[PBE+D3(BJ)] ordered GaTe₀.₂₅Se₀.₅S₀.₂₅ (No. 156), [112̄0] axis strained uniaxially by -1%: unit cell dimension a = 3.813 Å, c-axis length = 16.02 Å, mass per unit volume = 4.939 g cm⁻³, average distance from each atom to its closest neighbor = 2.468 Å, shortest center-to-vertex distance in the Ga coordination polyhedron = 2.412 Å, largest Ga–ligand distance in the first coordination shell = 2.609 Å
[DFT (PBE)] ordered Ta₀.₅Nb₀.₅As₀.₅P₀.₅ (No. 44), -0.8% (100) biaxial strain (remark: doubtful: the k-mesh, or the interpolation on it, may be too coarse): electronic DOS in a window of about ±0.2 eV centered on the Fermi energy = 0.146 states/eV per atom
[MACE-MPA-0 (machine-learned potential)] B2 RuAl (No. 221), -1.2% (001) biaxial strain (remark: without LO-TO splitting): highest optical phonon frequency at Γ = 303 cm^-1
[DFT (PBEsol)] BaSb₂O₆ (No. 162): atomic volume = 15.9 Å3/atom; vs measured: volume = 15.59 Å³/atom (294 K, diffraction)
[DFT-LDA] ordered Ta₀.₅Nb₀.₅O₂ (No. 65) (remark: doubtful: it includes the strain energy of another functional's geometry): heat of formation = -2.96 eV/atom
[PET-MAD-S 1.6 (machine-learned potential)] K₂AuAs (No. 63), +1% (001) biaxial strain: atomic volume = 29.8 Å3/atom
[DFT (PBE)] WRu2 (P-3m1), on the lattice of WMo2: electronic DOS in a window of about ±0.2 eV centered on the Fermi energy = 1.011 states/eV per atom, avg. Fermi velocity vF = 3.443 10⁵ m/s
[DFT (PBEsol)] Co₁₀Pd₅Ni (No. 6), [001] axis strained uniaxially by +2%: net magnetic moment μ = 1.28 μB per atom
[DFT (PBEsol)] ordered Hf₀.₅Zr₀.₅SnSe₄ (No. 5), -3% equibiaxial strain in (010), other strain components zero: electron effective mass = 0.57 m_e
[SevenNet-0 (machine-learned potential)] Ba2NaRuO6 (Fm-3m): shear modulus (VRH average) = 35.17 GPa, polycrystalline Young's modulus (Hill) = 91.51 GPa, c11 = 123.6 GPa, c12 = 53.02 GPa, c44 = 35.09 GPa, Hill-averaged Poisson ratio = 0.301
[revPBE] ordered CaZr₀.₅Ti₀.₅O₃ (No. 38): theoretical smallest direct gap = 2.901 eV
[DFT (PBEsol)] Be₂Ru (No. 194): mass per unit volume = 7.042 g cm⁻³, average distance from each atom to its closest neighbor = 2.252 Å, unit cell dimension a = 4.309 Å, c-axis length = 6.987 Å, average nearest-neighbor distance at the 16-coordinate Ru site = 2.547 Å
[PBE0] CdInAlO₄ (No. 160): theoretical smallest direct gap = 3.217 eV
[GFN1-xTB (tight binding)] CuPt-ordered GaP₀.₅As₀.₅ (remark: without LO-TO splitting): highest optical phonon frequency at Γ = 303 cm^-1
[DFT (PBEsol)] ordered Ba₀.₅Ca₀.₅TiO₃ (No. 225), +1.5% equibiaxial strain in (111), other strain components zero: energy difference ΔE with respect to the unstrained lattice = 7.097 meV atom⁻¹, mean in-plane normal stress in the tension-positive convention = 6.254 GPa
[PBE+D3(BJ)] MoReS2Te2 (P-6m2), at 1.5 GPa: unit cell dimension a = 3.357 Å, c-axis length = 12.43 Å, mass per unit volume = 8.234 g cm⁻³, average distance from each atom to its closest neighbor = 2.547 Å, shortest center-to-vertex distance in the S coordination polyhedron = 2.402 Å, largest S–ligand distance in the first coordination shell = 2.402 Å